compound & space group & system & functional & result & measured \\
\hline
VW2 & Fmmm & (001) in-plane biaxial strain of +0.8% & MACE-MPA-0 (machine-learned potential) & volume 15.5 A^3/atom & - \\
W2Nb2GeSi7 & Pm & - & DFT (PBEsol) & average Nb-site bond length (10 nearest neighbors) 2.668 angstrom & - \\
LiFePO4 & Fdd2 & spins alternating (001) planes & HSEsol & calculated smallest direct gap 3.678 eV; largest local magnetic moment (spin contribution) 3.694 μ_B & LiFePO4 (olivine, Pnma): ordered moment 3.8 μB (for Fe, neutron diffraction) \\
WNbSi2 & Immm & - & PET-OMat-S (machine-learned potential) & lowest zone-center optical phonon frequency (negative if imaginary) -139.9 cm⁻¹ & - \\
sodium lanthanum titanate & I-42m & -1.5% strain applied along the [001] axis & DFT (PBEsol) & average transverse strain 0.462 % & - \\
In2Al2As3Bi & Pm & - & DFT (r2SCAN) & Debye temperature from elastic wave velocities 265.1 K & - \\
A-type yttrium sesquioxide & - & - & DFT (PBE) & G_Hill 42.89 GPa; Hill Young's modulus EH 116.8 GPa; elastic stiffness constant C11 242.3 GPa; elastic stiffness constant C12 137.6 GPa; elastic stiffness constant C13 92.20 GPa & Y2O3 (Ia-3): shear modulus 66.3 GPa (single crystal, 295 K, Brillouin spectroscopy); Y2O3 (cubic, Ia-3): Young's modulus 165 GPa (ceramic) \\
NaCaAsO4 & Pnma & - & B3LYP & calculated smallest direct gap 5.711 eV & - \\